DFT results

1. Pt1 S3 Te1 Zr1 [P3m1]: LDA DOS near E_F (about ±0.2 eV) 0.190 states/eV per atom
2. As1 Ba1 Ru1 [P4/nmm], +1% biaxial strain in the (001) plane: HSE06 (remark: without LO-TO splitting) highest Γ-point phonon frequency 270 cm-1
3. CdZn4Se4Te [Imm2], at 2 GPa: HSE06 mean atomic volume 25 A^3/atom
4. Al3 Mg2 Rh1 [P63/mmc]: r2SCAN basal-plane ρ_e-ph at room temperature 20.45 μΩ cm, c-axis resistivity due to electron-phonon scattering at room temperature 17.13 μΩ cm, e-ph coupling constant 0.399, electronic mean free path ℓ at room temperature 8.042 nm
5. K2 Ni1 O2 Sr2 Te2 [I4/mmm]: PBEsol (remark: not the ground state) lowest optical phonon frequency at Γ (imaginary shown as negative) -49.34 cm-1
6. SiP [R-3m]: r2SCAN+rVV10 mean atomic volume 20 A^3/atom; vs observed: SiP (Cmc21): volume 20.64 Å³/atom (293 K, diffraction)
7. F6 H1 Hf1 Tl1 [P1]: HSE06 calculated direct band gap 7.062 eV
8. ordered Zn0.2Cd0.8Se [I-4]: PBEsol average electron effective mass 0.06 mₑ
9. Ca2LaP2 [R-3m]: HSE06+D3(BJ) ΔH_f -1.3 eV/atom
10. Na1 O2 Rb5 Te1 [P4/mmm]: HISS C33 28.59 GPa, C44 5.26 GPa, isotropic Poisson ratio (VRH) 0.333, longitudinal acoustic velocity (polycrystalline average) 3.042 km/s, isotropic aggregate V_S 1.520 km/s, θ_D from the mean sound velocity 155.0 K
11. rubidium hexachlorozirconate (Rb2ZrCl6) [R-3], +3.6% biaxial strain in the (11-20) plane, other dimensions held: HSEsol (remark: doubtful: a control may not isolate what it is meant to, or may not be quite as described) calculated direct band gap 4.824 eV
12. ordered Ba0.75Sr0.25Sn2 [Pmn21]: r2SCAN G_H 16.00 GPa, VRH Young's modulus 39.83 GPa, highest Gamma-point phonon wavenumber of the calculated cell 195.2 cm-1, mixing enthalpy with respect to Pnma BaSn2 and Pnma SrSn2 -5.590 meV per atom, isotropic Poisson ratio (VRH) 0.245, longitudinal acoustic velocity (polycrystalline average) 2.925 km/s